Simulation summary

Q: What does HSE12s+SOC give for Pb4S3Se2Sn (No. 44)?
A: The average volume per atom is 27.0 A^3/atom.

Task: estimate the PET-MAD-S 1.6+D3(BJ) (machine-learned potential) result for AlGa3TeSe2S (Pm).
Answer: average volume per atom 25.5 A^3/atom

Task: estimate the PET-OMAD-S (machine-learned potential) result for Ca2PdSi (No. 38).
Answer: average volume per atom 23.9 A^3/atom

Task: estimate the DFT-PBEsol result for K2NiF4-type Ca2SiO4 (I4/mmm) (-1% biaxial strain in the (100) plane).
Answer: average volume per atom 10.4 A^3/atom
As measured, unstrained Ca2SiO4 (P21/c) has a volume of 12.37 Å³/atom (diffraction).

Q: What does MACE-MPA-0 (machine-learned potential) give for NiPd4 (No. 139) (uniaxial strain ε = -1% along [110])?
A: The average volume per atom is 14.6 A^3/atom.

Task: estimate the DFT (LDA) result for GeTa (No. 187).
Answer: average volume per atom 16.3 A^3/atom

Task: estimate the MACE-MPA-0 (machine-learned potential) result for GaLaSe2 (No. 4) (+3% (001) biaxial strain).
Answer: average volume per atom 26.6 A^3/atom

Task: estimate the MACE-MPA-0 (machine-learned potential) result for CuPd3Zn2 (No. 123).
Answer: average volume per atom 14.2 A^3/atom